{"compound": "ferberite (FeWO4)", "space_group": "P2/c", "system": "+1% uniaxial strain along [001]", "method": "GGA-PBEsol", "electronic density of states near the Fermi level (within about 0.4 eV) [states/eV per atom]": 0.473, "spin polarisation in the vicinity of the Fermi level [%]": -99.60, "maximum site-projected spin moment [μB]": 3.545, "E_strain [meV/atom]": 0.691, "uniaxial tensile stress (negative in compression) [GPa]": 2.109, "measured": "FeWO4 (P2/c): ordered moment = 4.75 μB (for Fe, at 30 K, by neutron diffraction, on a powder)"}
{"compound": "La2FeAlO6", "space_group": "P4/mmm, #123", "method": "GGA-PBE", "mean atomic volume [Å^3/atom]": 11.3}
{"compound": "ordered In0.25Ga0.5Al0.25Sb", "space_group": "P1, #1", "system": "ordered P1 structure with 67% unlike-atom pairs", "method": "r²SCAN", "remark": "doubtful: the gap is so narrow that the bands may be inverted", "harmonic mean of the directional hole effective masses [m_0]": 0.067}
{"compound": "ordered Hf0.5Ti0.5N", "space_group": "P3m1, #156", "method": "MACE-MPA-0 (machine-learned potential)", "remark": "without LO-TO splitting", "highest optical phonon frequency at Γ [1/cm]": 534}
{"compound": "BaSrMn2O6", "space_group": "P4/mmm", "method": "MACE-MPA-0 (machine-learned potential)", "remark": "not the ground state", "min. optical phonon freq. at Γ (imag. as negative) [1/cm]": -118.7}
{"compound": "monoclinic NiP2", "space_group": "C2/c, #15", "method": "DFT-LDA", "min. optical phonon freq. at Γ (imag. as negative) [1/cm]": 89.31}
{"compound": "Be5Hf", "space_group": "P6/mmm", "method": "GGA-PBEsol", "mean atomic volume [Å^3/atom]": 10.0}
{"compound": "Sr2FeTl2O6", "space_group": "I4/mmm", "method": "PBE+U", "maximum site-projected spin moment [μB]": 4.110}
{"compound": "GePSe3", "space_group": "C2/m, #12", "method": "rev-vdW-DF2", "crystal density [g/cm³]": 4.439, "average nearest-neighbor distance ⟨dNN⟩ [Å]": 2.352, "lattice constant a [Å]": 6.593, "b [Å]": 11.46, "c lattice constant [Å]": 7.064, "β angle of the conventional unit cell [°]": 107.2, "measured": "GePSe3 (amorphous): density = 3.9 g/cm³ (glass)"}
{"compound": "inverse Heusler Mn2CoGe", "space_group": "F-43m, #216", "system": "+1% uniaxial strain parallel to [001]", "method": "DFT-LDA", "net magnetic moment μ [μ_B/atom]": 0.75, "measured": "unstrained Mn2CoGe (F-43m): saturation moment per atom = 0.7475 μB (polycrystal, 5 K, SQUID)"}
{"compound": "4H-SiC", "space_group": "P63mc", "system": "+3% biaxial strain in the (0001) plane", "method": "GGA-PBEsol", "mean atomic volume [Å^3/atom]": 11.0, "measured": "unstrained SiC (27-layer polytype, R3m): volume = 10.34 Å³/atom (diffraction)"}
{"compound": "β-NaS", "space_group": "P63/mmc, #194", "system": "ε_biax = +0.5% in the (0001) plane", "method": "HSE06@PBE", "calculated electronic band gap [eV]": 2.38}
{"compound": "Sc5GaN6", "space_group": "C2/m", "method": "PET-OMAD-S (machine-learned potential)", "min. optical phonon freq. at Γ (imag. as negative) [1/cm]": 102.5}
{"compound": "MoAs", "space_group": "I41md", "method": "GGA-PBEsol", "mean atomic volume [Å^3/atom]": 15.9}
{"compound": "LaLuO3", "space_group": "P3m1, #156", "method": "GGA-PBE", "harmonic mean of the directional hole effective masses [m_0]": 1.140}
{"compound": "MoSSe", "space_group": "P-6m2, #187", "system": "-0.5% uniaxial strain parallel to [11-20]", "method": "MACE-MPA-0+D3(BJ) (machine-learned potential)", "E_strain [meV/atom]": 0.334, "uniaxial tensile stress (negative in compression) [GPa]": -1.138}
{"compound": "RbInTi2O6", "space_group": "I-42m, #121", "system": "P = 4 GPa", "method": "PW91", "mean atomic volume [Å^3/atom]": 11.7}
{"compound": "ordered WS0.5Se0.75Te0.75", "space_group": "P3m1, #156", "method": "DFT-LDA", "remark": "doubtful: it includes the strain energy of another functional's geometry", "enthalpy of formation [eV/atom]": -0.46}
{"compound": "Ba3Ti2SnO9", "space_group": "Cmmm, #65", "system": "ε_biax = +0.75% in the (010) plane", "method": "GGA-PBEsol", "mean atomic volume [Å^3/atom]": 13.2}
{"compound": "IrPt3Ge2Si2", "space_group": "Pm, #6", "method": "GGA-PBEsol", "electronic density of states near the Fermi level (within about 0.2 eV) [states/eV per atom]": 0.271}
{"compound": "NbWAl6", "space_group": "P4/mmm, #123", "system": "P = 16 GPa", "method": "r²SCAN", "relative change in volume ΔV/V0 [%]": -8.699}
{"compound": "BaSc2ZrO6", "space_group": "P4/mmm, #123", "method": "PET-OMat-S (machine-learned potential)", "mean atomic volume [Å^3/atom]": 13.3}
{"compound": "Sc12MnCoTe4", "space_group": "P-62m, #189", "system": "P = 6 GPa", "method": "GGA-PBEsol", "lattice constant a [Å]": 7.472, "c lattice constant [Å]": 7.291, "crystal density [g/cm³]": 5.481, "average nearest-neighbor distance ⟨dNN⟩ [Å]": 2.745, "d_min(Co–first shell) [Å]": 2.537, "maximum first-shell bond length around cobalt [Å]": 2.537}
{"compound": "AgCuBr2", "space_group": "R-3m, #166", "method": "WC", "remark": "doubtful: the gap is so narrow that the bands may be crossed or inverted", "calculated electronic band gap [eV]": 0.05}
{"compound": "Ba2RuPbO6", "space_group": "P4/mmm", "method": "r²SCAN", "enthalpy of formation [eV/atom]": -1.94}
{"compound": "TiCoIrAl", "space_group": "Pmmm, #47", "system": "ε_biax = +2% in the (010) plane", "method": "GGA-PBEsol", "mean Fermi velocity ⟨vF⟩ [10⁵ m/s]": 3.967}
{"compound": "BN", "space_group": "P-6m2, #187", "system": "ε_biax = +1% in the (0001) plane", "method": "rev-vdW-DF2", "perpendicular strain ε⊥ along the (0001) normal [%]": -0.046}
{"compound": "LiInOTe", "space_group": "Pmm2", "system": "-0.75% biaxial strain in the (001) plane", "method": "GGA-PBE", "maximum first-shell bond length around oxygen [Å]": 2.163, "perpendicular strain ε⊥ along the (001) normal [%]": 1.326}
{"compound": "Ga3Al3P5As", "space_group": "Pmm2", "system": "-1% uniaxial strain along [100]", "method": "GGA-PBE", "harmonic mean of the directional hole effective masses [m_0]": 0.275, "E_strain [meV/atom]": 0.880, "uniaxial tensile stress (negative in compression) [GPa]": -1.272}
{"compound": "SnO2", "space_group": "P3221, #154", "method": "SevenNet-0+D3(BJ) (machine-learned potential)", "mean atomic volume [Å^3/atom]": 15.8, "measured": "SnO2 (P42/mnm): volume = 11.92 Å³/atom (diffraction)"}
{"compound": "LiFeS2O8", "space_group": "C2/m", "system": "at 6 GPa", "method": "GGA-PBE", "net magnetic moment μ [μ_B/atom]": 0.42}
{"compound": "CaCd2As2", "space_group": "P-3m1, #164", "system": "ε_biax = -0.5% in the (0001) plane", "method": "SevenNet-0 (machine-learned potential)", "min. optical phonon freq. at Γ (imag. as negative) [1/cm]": 57.28}